DFT results

[DFT (r2SCAN)] IrLaLu5S2 in Amm2, No. 38: formation energy = -1.0 eV per atom
[PET-OMat-S (machine-learned potential)] CaSb in P6_3/mmc, No. 194, +1.5% biaxial strain in the (0001) plane: volume = 34 Å³ per atom
[DFT-PBEsol] Au3Cu2Sb in Cmmm, No. 65: elastic Debye temperature = 126.2 K
[MACE-MPA-0 (machine-learned potential)] BiCuGeSe in R3m, No. 160 (remark: without LO-TO splitting): highest zone-center phonon frequency = 224 cm⁻¹
[hybrid DFT (HSE06)] La4O12Ti3 in R-3, No. 148: calculated band gap = 4.6 eV [experiment: band gap = 3.95 eV (powder, diffuse reflectance onset)]
[PET-MAD-S 1.6+D3(BJ) (machine-learned potential)] LaN2OTa in Fmmm, No. 69, +1.5% biaxial strain in the (001) plane: energy relative to the unstrained cell = 6.780 meV/atom, mean in-plane stress, positive in tension = 5.418 GPa
[LAK] HfO4V in P4/nmm, No. 129 (remark: doubtful: it includes the strain energy of another functional's geometry): formation energy = -3.1 eV per atom
[MACE-MPA-0 (machine-learned potential)] rock-salt ScN in Fm-3m, +0.5% biaxial strain in the (001) plane (remark: without LO-TO splitting): highest zone-center phonon frequency = 294 cm⁻¹ [experiment: ScN (Fm-3m): highest zone-centre phonon = 340.7 cm⁻¹ (film, spectroscopic ellipsometry)]